We ran TPSS on the scandium zirconium tantalum oxide ScZrTaO₆ (P-31c) and found that its hole effective mass (harmonic mean over directions) is 1.130 m₀.
When YSc3O6 (R-3) is calculated with PBEsol, the VRH shear modulus G is 77.57 GPa, the Young's modulus (Voigt–Reuss–Hill average) is 197.3 GPa, the single-crystal elastic constant C11 is 311.7 GPa, the single-crystal elastic constant C12 is 122.0 GPa and the single-crystal elastic constant C13 is 70.48 GPa.
We ran PBEsol on CuCPS (R3m) (remark: without LO-TO splitting) and found that its highest phonon wavenumber at q = 0 (without LO–TO splitting) is 1462 cm-1.
In experiments on CO2 (I, Pa-3), the bulk modulus is 6.1 GPa. We ran vdW-DF-cx on carbon dioxide (P4₂/mnm) and found that its B0 is 5 GPa.
We ran LDA on the iron telluride FeTe₅ (Cmmm) (remark: doubtful: it includes the strain energy of another functional's geometry) and found that its formation energy is 0.08 eV atom⁻¹.
We ran PBEsol+DMFT on the calcium manganese arsenide CaMn₂As₂ (P4/nmm) (remark: not the ground state) and found that its maximum dynamically screened moment of a d shell in the paramagnetic state is 3.870 μ_B and its largest equal-time local magnetic moment of any d shell is 3.950 μ_B.
We ran r2SCAN on the Mn-Rh-Cu compound Mn₂Rh₅Cu (I4/mmm) (remark: not the ground state) and found that its total magnetic moment per atom is 0.08 μ_B/atom.
We ran BEEF-vdW on the Ni-Fe-Ir compound Ni₆FeIr (P-3m1) and found that its total magnetic moment per atom is 0.92 μ_B/atom.
When the Zr-In-Sn compound Zr₅In₂Sn (I4/mmm) is calculated with PBEsol, the formation energy is -0.42 eV atom⁻¹.
When HgPbSSe (P2/m) is calculated with r2SCAN, the volume is 25.2 Å³/atom.
We ran r2SCAN on the silver copper gallium telluride AgCu₂GaTe₄ (I-42m) (biaxially strained by -1% in the (001) plane) and found that its a is 6.038 angstrom, its lattice parameter c is 12.02 angstrom, its density is 6.175 g/cm3, its mean nearest-neighbour distance is 2.580 angstrom, its shortest bond length from Te to its first coordination sphere is 2.548 angstrom and its longest Te–X distance (X = first-shell neighbor) is 2.723 angstrom.
We ran PBEsol on Zn₂GePbP₄ (I-4) and found that its computed energy gap is 0.40 eV.
We ran r2SCAN+rVV10 on Ti₂GeAs₃ (P-4m2) and found that its DOS within ~0.2 eV of EF is 0.325 states/eV per atom.
We ran rev-vdW-DF2 on TaVCS₂ (P3m1) (remark: doubtful: it includes the strain energy of another functional's geometry) and found that its formation energy is -0.99 eV atom⁻¹.
We ran r2SCAN on the hafnium zinc gallium nitride Hf₄ZnGaN₂ (P-6m2) and found that its formation energy is -1.19 eV atom⁻¹.
We ran LDA on L12 Pt3Ga (Pm-3m) (+4.5% shear strain between [110] and [001]) and found that its DOS within ~0.2 eV of EF is 0.644 states/eV per atom, its Fermi-surface average of vF is 3.505 10⁵ m/s, its strain energy is 10.78 meV atom⁻¹ and its shear stress σs is 5.256 GPa.
As measured, KTaO3 (Pm-3m) has a bulk modulus of 230 GPa. When potassium tantalate (Pm-3m) is calculated with PET-OMat-S (machine-learned potential), the B0 is 184 GPa.
We ran r2SCAN on the Hf-Pd-Pt compound Hf₁₀PdPt (C2/m) and found that its density is 13.95 g/cm3, its mean nearest-neighbour distance is 2.891 angstrom, its a is 9.760 angstrom, its b-axis length is 6.725 angstrom, its lattice parameter c is 7.950 angstrom and its conventional unit-cell parameter β is 107.9 degrees.
When InSH (Pm) is calculated with HSE06+D3, the computed energy gap is 2.62 eV.
When SrMg4Ge3 (P4/mmm) is calculated with MACE-MPA-0 (machine-learned potential), the lowest optical phonon frequency at Γ (imaginary shown as negative) is 62.52 cm-1.
We ran PBEsol on Cd₃STe₂ (Imm2) (biaxially strained by -3% in the (001) plane) (remark: doubtful) and found that its hole effective mass (harmonic mean over directions) is 0.135 m₀.
We ran r2SCAN on K₃SF (Pm-3m) and found that its computed energy gap is 3.10 eV.
When the Mo-Ir-Cu compound MoIrCu₄ (F-43m) is calculated with HSE06, the formation energy is 0.21 eV atom⁻¹.
We ran MACE-MPA-0 (machine-learned potential) on Zr6Zn7 (R-3m) and found that its single-crystal elastic constant C44 is 44.21 GPa, its Poisson's ratio from the Hill-averaged bulk and shear moduli is 0.303, its polycrystalline P-wave velocity is 4.529 km/s, its polycrystalline shear wave velocity is 2.407 km/s and its θD^el is 306.0 K.
When Ga₂NiRh₂MnTi₂ (P-4m2) is calculated with PBEsol, the formation energy is -0.68 eV atom⁻¹.
When the calcium yttrium selenide CaYSe₂ (R-3m) is calculated with AM05, the formation energy is -1.98 eV atom⁻¹.
As measured, CuGaO2 (R-3m) has a volume of 11.32 Å³/atom (diffraction). When CuGaO2 (C2) (I-4 order) is calculated with SevenNet-0 (machine-learned potential) (remark: doubtful), the volume is 12.1 Å³/atom.
We ran PET-OMat-S (machine-learned potential) on Al₈P₅Sb₃ (Amm2) and found that its formation energy is -0.39 eV atom⁻¹.
When Mo₃Ti₃CN₂ (P31m) is calculated with r2SCAN+D3(BJ)-ATM, the formation energy is -0.85 eV atom⁻¹.
We ran r2SCAN on Cr3WTi2C6 (C2/m) and found that its density is 7.311 g/cm3, its mean nearest-neighbour distance is 2.115 angstrom, its a is 5.266 angstrom, its b-axis length is 9.119 angstrom, its lattice parameter c is 5.112 angstrom and its conventional unit-cell parameter β is 110.1 degrees.
When RhNiAg2Al4 (Imm2) is calculated with r2SCAN, the DOS within ~0.4 eV of EF is 0.298 states/eV per atom.
We ran r2SCAN on the Nb-Mo-Ir compound Nb₄MoIr₃ (I4/mmm) and found that its computed energy gap is 0.00 eV.